| formula | symmetry | case | functional | remark | result | expt. |
|---|---|---|---|---|---|---|
| Ba2BiTaO6 | P4/mmm | - | r²SCAN | doubtful: it includes the strain energy of another functional's geometry | formation energy from the elements -2.61 eV/atom | - |
| ScCu2 | I41/amd | - | revPBE | - | calculated E_gap 0.00 eV | - |
| W4N3 | I4/mmm, #139 | - | LDA | - | average volume per atom 10.8 A^3/atom | - |
| GeSnO3 | Pm-3m | - | GGA-PBEsol | - | K0 157 GPa | - |
| ZnCdMg2Te4 | Pm, #6 | - | GGA-PBE | - | calculated minimum direct energy gap 1.331 eV | - |
| GaAl3O6 | R-3, #148 | ordered R-3 structure with 29% unlike-atom pairs | GGA-PBE | - | calculated E_gap 4.88 eV | GaAl3O6 (alloy, R-3c): band gap 7.88 eV (film, XPS energy-loss onset) |
| AlTi3C2 | P63/mmc, #194 | uniaxially strained by +1% along [11-20] | GGA-PBE | - | average volume per atom 12.8 A^3/atom | - |
| AlFeO3 | R32, #155 | - | LDA | - | calculated minimum direct energy gap 0.905 eV | - |
| HfCo6Ge6 | P6/mmm | -2% uniaxial strain along [11-20] | PET-OMat-S (machine-learned potential) | - | average volume per atom 13.0 A^3/atom | - |
| Na2Si2O5 | P4/mmm | - | LDA | - | calculated minimum direct energy gap 2.356 eV | - |
| GaCuSeTe | P4/mmm, #123 | - | MACE-MPA-0 (machine-learned potential) | - | formation energy from the elements -0.16 eV/atom | - |
| NiBa2B6O12 | R-3, #148 | - | r²SCAN | - | magnetic moment 0.10 μ_B/atom | - |
| MoSSe | P-3m1, #164 | - | LDA | - | calculated E_gap 0.49 eV | MoSSe (Janus 1H monolayer, P3m1): optical gap 1.75 eV (monolayer, 77 K, photoluminescence) |
| C40 CrSi2 | - | - | GGA-PBEsol | - | cell length a 4.376 Å; c-axis lattice parameter 6.327 Å; ρ 5.136 g/cm^3; mean NN distance 2.458 Å | a = 4.428, c = 6.363 Å (hexagonal), density 5 g/cm³ (C40, pycnometry) |
| lithium niobite (NbLiO2) | - | biaxial ε∥ = -0.5%, (0001) plane | GW (G0W0 from PBE) | - | calculated minimum direct energy gap 2.459 eV | - |
| Ruddlesden–Popper NiK2F4 | - | - | GGA-PBEsol | - | maximum local spin moment 1.537 μB | ordered moment 2 μB (NiK2F4 type, for Ni) |
| NbTaAg2O6 | R3, #146 | - | SevenNet-0 (machine-learned potential) | - | second-order elastic constant C44 14.68 GPa; Poisson's ratio (Hill) 0.426; polycrystalline longitudinal sound velocity 4.416 km/s; speed of sound (shear waves, polycrystal) 1.582 km/s; θD from the mean sound velocity 229.3 K | - |
| Ti2LaNaO6 | P4/mmm, #123 | - | optB88-vdW | doubtful: it includes the strain energy of another functional's geometry | formation energy from the elements -3.44 eV/atom | - |
| SrCaO2 | P-6m2 | +2% uniaxial strain along [1-100] | GGA-PBE | - | harmonic mean of the directional hole effective masses 0.815 mₑ | - |
| Ge7Sn5 | R3, #146 | - | GFN1-xTB (tight binding) | - | second-order elastic constant C44 20.64 GPa; Poisson's ratio (Hill) 0.344; Vickers hardness HV from an empirical formula 3.515 GPa; polycrystalline longitudinal sound velocity 4.168 km/s; speed of sound (shear waves, polycrystal) 2.031 km/s; θD from the mean sound velocity 226.4 K | - |
| NiCoHfY | Pmc21, #26 | uniaxially strained by +1.6% along [100] | GGA-PBE | - | average volume per atom 17.8 A^3/atom | - |
| Fe2RuLaO6 | R3, #146 | - | GGA-PBEsol | - | electronic density of states near the Fermi level (within about 0.2 eV) 0.513 states/eV per atom; degree of spin polarisation around EF -77.10 %; maximum local spin moment 3.466 μB | - |
| AlGaBN3 | Amm2, #38 | - | rVV10 | - | average volume per atom 12.3 A^3/atom | - |
| tetragonal WSi2 | I4/mmm | -3.6% uniaxial strain along [001] | PET-MAD-S 1.6 (machine-learned potential) | - | strain energy Es 27.32 meV/atom; σ (uniaxial, tension positive) -18.90 GPa | - |
| GaAlO3 | R32 | - | GW (G0W0 from PBEsol) | - | calculated E_gap 6.35 eV | GaAlO3 (alloy, R-3c): band gap 6.45 eV (film, XPS energy-loss onset) |
| Zn2MgO3 | Imm2, #44 | ε = +2% along [010], all other strain components zero | rigid-ion Morse (force field) | - | strain energy Es 3.027 meV/atom; σ (uniaxial, tension positive) 4.053 GPa | - |
| SnNiTi | Amm2, #38 | - | LDA | - | ρ 7.910 g/cm^3; mean NN distance 2.485 Å; cell length a 8.179 Å; lattice parameter b 5.489 Å; c-axis lattice parameter 8.428 Å; average Sn-site bond length (12 nearest neighbors) 2.868 Å | SnNiTi (AgAsMg type, F-43m): density 7.14 g/cm³ (powder, X-ray density) |
| Ge2Sb2S5 | Cm, #8 | - | WC | doubtful: the gap is so narrow that the bands may be crossed or inverted | calculated minimum direct energy gap 0.092 eV | - |
| Mo2ReS6 | P3m1 | +3% biaxial strain in the (0001) plane, other dimensions held | PBE+D3(BJ) | - | electronic density of states near the Fermi level (within about 0.2 eV) 0.349 states/eV per atom; degree of spin polarisation around EF 16.55 %; maximum local spin moment 0.378 μB; strain energy Es 16.70 meV/atom; mean biaxial stress (tension positive) 5.253 GPa | - |
| Ta2ZnO6 | P42/mnm, #136 | - | GGA-PBE | - | average electron effective mass 0.95 mₑ | - |
| RhRu | P2/m, #10 | biaxial ε∥ = +2.25%, (010) plane | GGA-PBE | - | DOS at the Fermi level 1.188 states/eV per atom; strain energy Es 23.96 meV/atom; mean biaxial stress (tension positive) 11.79 GPa | - |
| Ga | Cmce, #64 | biaxial ε∥ = -3%, (001) plane | BLYP | - | average volume per atom 21.8 A^3/atom | unstrained Ga (Cmce): volume 19.47 Å³/atom (diffraction) |